DFT-r2SCAN run on La2RuAgC (P4/mmm) finished: density of states within about 0.2 eV of the Fermi energy = 0.496 states/eV per atom, orientationally averaged unscreened plasma frequency = 4.257 eV, intraband plasma frequency ωp (E ∥ ab) = 3.643 eV, unscreened plasma frequency along c = 5.274 eV, orientation-averaged ρλ product = 16.03 10⁻¹⁶ Ω m², bulk resistivity × MFP, basal plane = 20.52 10⁻¹⁶ Ω m²
HISS run on TiCuAl6 (P4/mmm) finished: density of states within about 0.2 eV of the Fermi energy = 0.415 states/eV per atom
MGGAC run on Mn2CoB2 (Cmmm) finished: density of states within about 0.2 eV of the Fermi energy = 0.364 states/eV per atom, spin polarisation near the Fermi level = 40.95 %, largest local spin magnetic moment μ_spin = 3.004 Bohr magnetons
DFT-PBEsol run on Ba2TiS2Se2 (I4/mmm), lattice fixed to that of Ba2HfS2Se2 finished: density of states within about 0.2 eV of the Fermi energy = 0.299 states/eV per atom
AM05 run on Ru2CoAl3 (P-3m1) finished: density of states within about 0.2 eV of the Fermi energy = 0.736 states/eV per atom
HISS run on Pt2AgAu (P2/m) finished: density of states within about 0.2 eV of the Fermi energy = 0.317 states/eV per atom, ⟨vF⟩ = 9.359 10⁵ m/s
DFT-r2SCAN run on TiNbGe2As2 (P4mm) finished: density of states within about 0.2 eV of the Fermi energy = 0.265 states/eV per atom
DFT (LDA) run on Sc2AsTe (R-3m) finished: density of states within about 0.2 eV of the Fermi energy = 0.441 states/eV per atom, ⟨vF⟩ = 4.986 10⁵ m/s
LAK run on SrNiZn2 (R3m), lattice fixed to that of SrNiCu2 finished: density of states within about 0.2 eV of the Fermi energy = 0.497 states/eV per atom, ⟨vF⟩ = 5.770 10⁵ m/s
MS-PBEl run on BaSrMg (Imma), lattice fixed to that of BaCaMg finished: density of states within about 0.2 eV of the Fermi energy = 1.367 states/eV per atom
DFT-PBEsol run on Zr2Ti3VO2 (Imm2), uniaxial strain ∥ [010]: -3.6% finished: density of states within about 0.2 eV of the Fermi energy = 0.638 states/eV per atom, strain energy = 14.14 meV per atom, σ (uniaxial, tension positive) = -9.080 GPa
DFT (LDA) run on FeCu4S4 (I-42m), +3% uniaxial strain along [001] finished: density of states within about 0.2 eV of the Fermi energy = 0.403 states/eV per atom, spin polarisation near the Fermi level = 70.35 %, largest local spin magnetic moment μ_spin = 2.876 Bohr magnetons
r2SCAN+rVV10 run on MoRu3 (P63/mmc), on the lattice of MoCo3 finished: density of states within about 0.2 eV of the Fermi energy = 0.718 states/eV per atom
LDA+SOC run on Ta5NbC4 (P4/m), P = 1.5 GPa finished: density of states within about 0.2 eV of the Fermi energy = 0.416 states/eV per atom
N12-SX run on La4Pd2Zn2BC (I4/mmm), +2.4% uniaxial strain along [100] finished: density of states within about 0.2 eV of the Fermi energy = 0.446 states/eV per atom
DFT (LDA) run on WC-type NbN finished: density of states within about 0.2 eV of the Fermi energy = 0.131 states/eV per atom, orientationally averaged unscreened plasma frequency = 1.746 eV, intraband plasma frequency ωp (E ∥ ab) = 1.840 eV, orientation-averaged ρλ product = 53.08 10⁻¹⁶ Ω m², bulk resistivity × MFP, basal plane = 48.50 10⁻¹⁶ Ω m², c-axis resistivity–mean free path product = 65.46 10⁻¹⁶ Ω m²; vs lab value: NbN (Fm-3m): plasma energy 8.89 eV (film, Drude-Lorentz fit to a published dielectric function), plasma energy 9.15 eV (film, Drude-Lorentz fit to a published dielectric function)
DFT-HSE06 run on Ag4RhCu (I422) finished: density of states within about 0.2 eV of the Fermi energy = 0.270 states/eV per atom
AM05 run on NbMoGe2Si2 (Amm2) finished: density of states within about 0.2 eV of the Fermi energy = 0.303 states/eV per atom
DFT (LDA) run on CrNi2 (P63/mmc), lattice fixed to that of CrRh2 finished: density of states within about 0.2 eV of the Fermi energy = 1.813 states/eV per atom, largest local spin magnetic moment μ_spin = 0.000 Bohr magnetons
DFT-HSE06 run on YIn (Cmcm) (remark: doubtful: it relaxed to a cell whose proportions differ from the given one's by over 8%) finished: density of states within about 0.2 eV of the Fermi energy = 0.669 states/eV per atom, ⟨vF⟩ = 3.395 10⁵ m/s
DFT-PBEsol run on Zr2TaMo3 (P2/m) finished: density of states within about 0.2 eV of the Fermi energy = 1.066 states/eV per atom, GH = 55.94 GPa, Young's modulus E in the Hill approximation = 152.3 GPa, orientationally averaged unscreened plasma frequency = 6.862 eV, orientation-averaged ρλ product = 6.002 10⁻¹⁶ Ω m², Poisson's ratio from the Hill-averaged bulk and shear moduli = 0.361
HISS run on TiNbN (P4/nmm) finished: density of states within about 0.2 eV of the Fermi energy = 0.281 states/eV per atom
LDA+SOC run on Pd3Rh (Pm-3m) finished: density of states within about 0.2 eV of the Fermi energy = 1.849 states/eV per atom
DFT-r2SCAN run on HfAu2Zn (P4/mmm) finished: density of states within about 0.2 eV of the Fermi energy = 0.588 states/eV per atom, ⟨vF⟩ = 6.225 10⁵ m/s, orientationally averaged unscreened plasma frequency = 6.581 eV, intraband plasma frequency ωp (E ∥ ab) = 7.069 eV, orientation-averaged ρλ product = 8.785 10⁻¹⁶ Ω m², bulk resistivity × MFP, basal plane = 7.321 10⁻¹⁶ Ω m²
DFT-PBEsol run on ZrAu (P4/mmm), lattice fixed to that of TiAu finished: density of states within about 0.2 eV of the Fermi energy = 0.717 states/eV per atom, ⟨vF⟩ = 6.914 10⁵ m/s, orientationally averaged unscreened plasma frequency = 8.045 eV, intraband plasma frequency ωp (E ∥ ab) = 8.429 eV, unscreened plasma frequency along c = 7.216 eV, orientation-averaged ρλ product = 5.870 10⁻¹⁶ Ω m²
DFT-PBEsol run on Ni2AgZn (P4/mmm) finished: density of states within about 0.2 eV of the Fermi energy = 0.445 states/eV per atom, ⟨vF⟩ = 4.756 10⁵ m/s, GH = 44.81 GPa, Young's modulus E in the Hill approximation = 123.4 GPa, C11 = 212.2 GPa, C12 = 123.8 GPa
DFT-HSE06 run on Nb2TaMo (Pmmm) finished: density of states within about 0.2 eV of the Fermi energy = 0.875 states/eV per atom, ⟨vF⟩ = 6.949 10⁵ m/s
DFT-PBEsol run on Ti2ReB2 (P4/mbm) finished: density of states within about 0.2 eV of the Fermi energy = 0.250 states/eV per atom
DFT-r2SCAN run on WNbFe (Imma) finished: density of states within about 0.2 eV of the Fermi energy = 0.750 states/eV per atom, spin polarisation near the Fermi level = -18.81 %, largest local spin magnetic moment μ_spin = 1.962 Bohr magnetons
MS0 run on Y2CuAl (Fm-3m) finished: density of states within about 0.2 eV of the Fermi energy = 0.666 states/eV per atom, ⟨vF⟩ = 3.300 10⁵ m/s
DFT-PBEsol run on W2RuAg (Cmmm) finished: density of states within about 0.2 eV of the Fermi energy = 0.630 states/eV per atom, GH = 120.7 GPa, Young's modulus E in the Hill approximation = 316.9 GPa, orientationally averaged unscreened plasma frequency = 5.918 eV, orientation-averaged ρλ product = 8.977 10⁻¹⁶ Ω m², Poisson's ratio from the Hill-averaged bulk and shear moduli = 0.312
DFT-PBEsol run on trigonal BaSi2 (P-3m1), P = 2 GPa finished: density of states within about 0.2 eV of the Fermi energy = 0.382 states/eV per atom, GH = 43.50 GPa, Young's modulus E in the Hill approximation = 107.3 GPa, C11 = 134.7 GPa, C12 = 45.18 GPa, C13 = 42.03 GPa